First-principles data

optB88-vdW predicts that BaB2ZrO6 [R-3] (-2% biaxial strain in the (0001) plane) (remark: doubtful) has an electron effective mass of 1.73 m_e.
Measurements on VF3 (R-3c) find a volume of 12.95 Å³/atom (diffraction). SevenNet-l3i5 (machine-learned potential) predicts that VF3 [R-3c] has a V/N of 13.8 Å³/atom.